Sr2TiO4 [Immm], neutral Ti vacancy, under -0.75% of biaxial strain in the (100) plane, 35-atom cell; GGA-PBEsol; calculated widest gap near the Fermi level: 2.579 eV; calculated gap between filled and empty levels: 0.000 eV; vs experimental value: undoped Sr2TiO4 (I4/mmm): band gap 3.5 eV (powder, UV-Vis against BaSO4)
Ga2SeS [P-6m2]; HSE03; calculated widest gap near the Fermi level: 1.778 eV; calculated gap between filled and empty levels: 1.778 eV